Simulation summary

Formula & Symmetry & Case & Method & Remark & Result & expt. \\
\hline
Ni$_{3}$N & P-6m2 & at the lattice parameters of Mn$_{3}$N & r²SCAN & - & calculated E$_{gap}$ 0.00 eV & unstrained Ni3N (P6322): band gap = 0 eV (metallic, no gap) \\
HgNa$_{3}$F$_{6}$ & R3 & - & HSE12s & - & wavenumber of the lowest-lying optical phonon at the Brillouin zone centre (negative if imaginary) -595.6 cm^-1 & - \\
WTiBaO$_{6}$ & P312 & - & PBEsol & - & calculated E$_{gap}$ 3.02 eV & - \\
GaV$_{5}$ & Cmmm & - & PBEsol & - & average volume per atom 13.1 Å³ per atom & - \\
Ir$_{3}$Ru$_{3}$MoTi & P4mm & - & LDA & - & formation energy from the elements -0.34 eV atom⁻¹ & - \\
Ga$_{6}$Se$_{5}$S & P3m1 & P = 6 GPa & LDA & - & average volume per atom 20.5 Å³ per atom & - \\
Pd$_{2}$V$_{2}$C & R-3m & - & PBEsol & - & C33 382.7 GPa; C44 75.95 GPa; polarization-averaged intraband plasma energy 4.861 eV; in-plane Drude plasma frequency 5.630 eV; intraband plasma frequency ω$_{p}$ (E ∥ c) 2.737 eV; orientationally averaged ρλ figure of merit 7.252 10⁻¹⁶ Ω m² & - \\
Fe3Ni4Ge & P4/mmm & at 8 GPa & SevenNet-l3i5 (machine-learned potential) & - & average volume per atom 10.9 Å³ per atom & - \\
ZnCd$_{2}$SeTe$_{2}$ & Imm2 & - & PET-OMAD-S (machine-learned potential) & - & formation energy from the elements -0.44 eV atom⁻¹ & - \\
CaSr$_{3}$S$_{4}$ & P4/mmm & - & MACE-MPA-0+D3(BJ) (machine-learned potential) & without LO-TO splitting & maximum zone-center phonon frequency (no LO-TO splitting) 274 cm^-1 & - \\
Mo2Zn2C & P63/mmc & - & r²SCAN & - & average volume per atom 14.5 Å³ per atom & - \\
Ru$_{2}$CaGeAs & I4mm & - & PBEsol & - & density of electronic states g(E) within roughly 0.4 eV on either side of the Fermi level 0.494 states/eV per atom & - \\
Ag$_{2}$Ba$_{2}$SeTeF$_{2}$ & P4mm & -1.5% (100) biaxial strain & PET-MAD-S 1.6 (machine-learned potential) & - & average volume per atom 23.4 Å³ per atom & - \\
CdMgSSe & R3m & - & N12-SX & - & average volume per atom 25.6 Å³ per atom & - \\
BaCaZnMg & F-43m & - & SCAN+rVV10 & doubtful: it includes the strain energy of another functional's geometry & formation energy from the elements -0.07 eV atom⁻¹ & - \\
rock-salt HfC & - & - & PBEsol & - & highest zone-center phonon frequency of the computed cell 586.9 cm^-1; ν$_{VRH}$ 0.199; polycrystalline longitudinal elastic wave velocity v$_{l}$ 6.290 km s⁻¹; transverse acoustic velocity v$_{T}$ in polycrystalline form 3.856 km s⁻¹; Θ$_{D}$ (elastic) 550.4 K & Poisson's ratio = 0.18 (298 K), Debye temperature = 549 K (calorimetric, per gram-atom of alloy, low-temperature heat capacity) \\
Hg$_{2}$Cd$_{2}$Se$_{3}$S & C2 & - & TPSS & doubtful: it includes the strain energy of another functional's geometry & formation energy from the elements -0.37 eV atom⁻¹ & - \\
Cs2AuAs & Cmcm & - & r²SCAN & - & electron band mass 0.42 mₑ & - \\
BiPbAu & F-43m & - & r²SCAN & - & density of electronic states g(E) within roughly 0.2 eV on either side of the Fermi level 0.368 states/eV per atom; average band velocity magnitude at E$_{F}$ 8.089 10⁵ m/s & - \\
Sn$_{2}$CaSrN$_{4}$ & P4mm & - & HSE06 & without LO-TO splitting & maximum zone-center phonon frequency (no LO-TO splitting) 718 cm^-1 & - \\
InPdHf$_{2}$ & P4/mmm & at the lattice parameters of Hf$_{2}$CuIn & HSE06 & - & density of electronic states g(E) within roughly 0.2 eV on either side of the Fermi level 0.767 states/eV per atom; average band velocity magnitude at E$_{F}$ 3.925 10⁵ m/s & - \\
GaCu$_{2}$LaGe & I4mm & at the lattice parameters of LaRh$_{2}$GaGe & PBEsol & - & ρλ product along [001] 11.29 10⁻¹⁶ Ω m² & - \\
Mg5ZnO6 & R32 & +1% biaxial strain in the (0001) plane & rigid-ion Morse (force field) & - & energy relative to the unstrained structure 1.759 meV atom⁻¹; average of the two in-plane principal stresses (tension taken as positive) 2.451 GPa & - \\
AuZr & P4/mmm & - & N12 & - & average volume per atom 19.2 Å³ per atom & - \\
Ir$_{3}$Cu$_{3}$V$_{2}$ & P-6m2 & - & PET-MAD-S 1.6 (machine-learned potential) & without LO-TO splitting & maximum zone-center phonon frequency (no LO-TO splitting) 284 cm^-1 & - \\
Al3BN2P2 & P-4m2 & - & rMGGAC & doubtful & electron band mass 0.37 mₑ & - \\
CaZnO2 & P3121 & - & vdW-DF-cx & - & average volume per atom 13.8 Å³ per atom & - \\
NaHgSbTe4 & I-4 & - & MACE-MPA-0 (machine-learned potential) & doubtful: it relaxed to a cell whose proportions differ from the given one's by over 8% & average volume per atom 40.6 Å³ per atom & - \\
Al$_{3}$CuAs$_{2}$Se$_{2}$ & P-4m2 & - & v2-sregTM & doubtful & electron band mass 0.47 mₑ & - \\
Au$_{4}$AgBa$_{2}$As$_{3}$ & P-4m2 & - & PBEsol+D3(BJ) & - & calculated E$_{gap}$ 0.00 eV & - \\
SnHf$_{2}$SSe$_{5}$ & Cm & +2% [010] uniaxial strain & vdW-DF2 & - & average volume per atom 28.6 Å³ per atom & - \\
beta-NbNO & - & - & DSH & - & calculated E$_{gap}$ 2.91 eV & NbNO (P21/c): optical gap = 2.1 eV (at an unstated temperature, on a film) \\